{"formula": "Mn3CuLa4O12", "sg": "P-1", "xc": "r2SCAN meta-GGA", "maximum on-site magnetic moment [μ_B]": 3.24, "J_s [T]": 0.49, "absolute spin polarisation at the Fermi level [%]": 100, "energy of the lowest non-ferromagnetic order relative to the ferromagnetic state [meV per magnetic atom]": -31}
{"formula": "MoF3", "sg": "R-3c", "xc": "r2SCAN meta-GGA", "maximum on-site magnetic moment [μ_B]": 1.68, "J_s [T]": 0.00, "energy of the lowest non-ferromagnetic order relative to the ferromagnetic state [meV per magnetic atom]": -40.2, "experimental value": "ordered moment 3 μB (rhombohedral VF3 type, for Mo, approximate, neutron diffraction)"}
{"formula": "Fe4Cr2Ge", "sg": "R-3m", "xc": "r2SCAN meta-GGA", "maximum on-site magnetic moment [μ_B]": 2.77, "J_s [T]": 0.00, "absolute spin polarisation at the Fermi level [%]": 0.0, "energy of the lowest non-ferromagnetic order relative to the ferromagnetic state [meV per magnetic atom]": -29}
{"formula": "Hf2LuCN", "sg": "P3m1", "xc": "r2SCAN meta-GGA", "maximum on-site magnetic moment [μ_B]": 0.05, "J_s [T]": 0.06, "absolute spin polarisation at the Fermi level [%]": 68, "energy of the lowest non-ferromagnetic order relative to the ferromagnetic state [meV per magnetic atom]": 7.8}
{"formula": "GaTiIr2", "sg": "I4/mmm", "xc": "r2SCAN meta-GGA", "maximum on-site magnetic moment [μ_B]": 0.34, "J_s [T]": 0.17, "absolute spin polarisation at the Fermi level [%]": 1, "energy of the lowest non-ferromagnetic order relative to the ferromagnetic state [meV per magnetic atom]": 5}
{"formula": "AgCs2F4", "sg": "Cmce", "xc": "r2SCAN+rVV10", "remark": "the magnetic order is undecided", "maximum on-site magnetic moment [μ_B]": 0.56, "J_s [T]": 0.08, "energy of the lowest non-ferromagnetic order relative to the ferromagnetic state [meV per magnetic atom]": 0.0, "experimental value": "saturation moment per atom 0.1143 μB (K2NiF4-type layered perovskite, powder, 5 K, field-magnetization scan)"}
{"formula": "YFe4Pt2", "sg": "P42/mnm", "xc": "r2SCAN meta-GGA", "maximum on-site magnetic moment [μ_B]": 3.07, "J_s [T]": 1.27, "absolute spin polarisation at the Fermi level [%]": 19, "energy of the lowest non-ferromagnetic order relative to the ferromagnetic state [meV per magnetic atom]": 119}
{"formula": "Sc2Mn2K3F13", "sg": "I4/mmm", "xc": "r2SCAN+U", "maximum on-site magnetic moment [μ_B]": 4.19, "J_s [T]": 0.00, "energy of the lowest non-ferromagnetic order relative to the ferromagnetic state [meV per magnetic atom]": -32}
{"formula": "C14 Fe2Sc", "xc": "DFT (PBE)", "maximum on-site magnetic moment [μ_B]": 1.71, "J_s [T]": 0.74, "absolute spin polarisation at the Fermi level [%]": 17, "energy of the lowest non-ferromagnetic order relative to the ferromagnetic state [meV per magnetic atom]": 40, "experimental value": "net moment 0.773 μB/atom (at 4 K, from magnetisation isotherms, on a powder)"}
{"formula": "Pt4FeMn2Zr", "sg": "P4/mmm", "xc": "r2SCAN meta-GGA", "maximum on-site magnetic moment [μ_B]": 4.08, "J_s [T]": 0.30, "absolute spin polarisation at the Fermi level [%]": 18, "energy of the lowest non-ferromagnetic order relative to the ferromagnetic state [meV per magnetic atom]": -80.2}
{"formula": "FePO3F", "sg": "Cmc21", "xc": "r2SCAN+U", "maximum on-site magnetic moment [μ_B]": 3.41, "J_s [T]": 0.00, "energy of the lowest non-ferromagnetic order relative to the ferromagnetic state [meV per magnetic atom]": -3}
{"formula": "Ni2Ag3Cl10", "sg": "C2/m", "xc": "r2SCAN+U+rVV10", "maximum on-site magnetic moment [μ_B]": 1.68, "J_s [T]": 0.00, "energy of the lowest non-ferromagnetic order relative to the ferromagnetic state [meV per magnetic atom]": -13}
{"formula": "MnCuF6", "sg": "Imma", "xc": "r2SCAN meta-GGA", "maximum on-site magnetic moment [μ_B]": 2.44, "J_s [T]": 0.00, "energy of the lowest non-ferromagnetic order relative to the ferromagnetic state [meV per magnetic atom]": -15}
{"formula": "RuAgO3", "sg": "Pnma", "xc": "r2SCAN meta-GGA", "maximum on-site magnetic moment [μ_B]": 1.25, "J_s [T]": 0.00, "absolute spin polarisation at the Fermi level [%]": 0.0, "energy of the lowest non-ferromagnetic order relative to the ferromagnetic state [meV per magnetic atom]": -41}
{"formula": "PtNi2SrO6", "sg": "C2", "xc": "r2SCAN meta-GGA", "maximum on-site magnetic moment [μ_B]": 1.61, "J_s [T]": 0.00, "energy of the lowest non-ferromagnetic order relative to the ferromagnetic state [meV per magnetic atom]": -3}
{"formula": "Al3Cr2O5(OH)5", "sg": "Cm", "xc": "DFT (PBE)", "maximum on-site magnetic moment [μ_B]": 2.35, "J_s [T]": 0.00, "energy of the lowest non-ferromagnetic order relative to the ferromagnetic state [meV per magnetic atom]": -19}
{"formula": "BaCoC2O6", "sg": "R-3m", "xc": "r2SCAN meta-GGA", "maximum on-site magnetic moment [μ_B]": 2.58, "J_s [T]": 0.00}
{"formula": "MnFeBO4", "sg": "Pnma", "xc": "HSE06 hybrid DFT", "maximum on-site magnetic moment [μ_B]": 4.17, "J_s [T]": 0.00, "energy of the lowest non-ferromagnetic order relative to the ferromagnetic state [meV per magnetic atom]": -99}
{"formula": "VF3", "sg": "Im-3", "xc": "r2SCAN meta-GGA", "maximum on-site magnetic moment [μ_B]": 1.55, "J_s [T]": 0.45, "energy of the lowest non-ferromagnetic order relative to the ferromagnetic state [meV per magnetic atom]": 8}
{"formula": "RuFe2CoO6", "sg": "R3", "xc": "r2SCAN+U", "remark": "the magnetic order is undecided", "maximum on-site magnetic moment [μ_B]": 3.87, "J_s [T]": 0.11}
{"formula": "AlTlMn2Zr2", "sg": "Cmcm", "xc": "r2SCAN meta-GGA", "maximum on-site magnetic moment [μ_B]": 3.56, "J_s [T]": 0.00, "absolute spin polarisation at the Fermi level [%]": 0.0, "energy of the lowest non-ferromagnetic order relative to the ferromagnetic state [meV per magnetic atom]": -38}
{"formula": "CrNaON", "sg": "Pna21", "xc": "r2SCAN meta-GGA", "maximum on-site magnetic moment [μ_B]": 1.68, "J_s [T]": 0.44, "absolute spin polarisation at the Fermi level [%]": 100, "energy of the lowest non-ferromagnetic order relative to the ferromagnetic state [meV per magnetic atom]": 13}
{"formula": "Fe2Se3", "sg": "Cmc21", "xc": "r2SCAN meta-GGA", "maximum on-site magnetic moment [μ_B]": 3.40, "J_s [T]": 0.00, "energy of the lowest non-ferromagnetic order relative to the ferromagnetic state [meV per magnetic atom]": -506}
{"formula": "MnRb2F5", "sg": "P4/mmm", "xc": "r2SCAN+rVV10", "maximum on-site magnetic moment [μ_B]": 3.22, "J_s [T]": 0.00, "energy of the lowest non-ferromagnetic order relative to the ferromagnetic state [meV per magnetic atom]": -60, "experimental value": "ordered moment 3.3 μB (for Mn, give or take 0.1, by neutron diffraction, on a powder)"}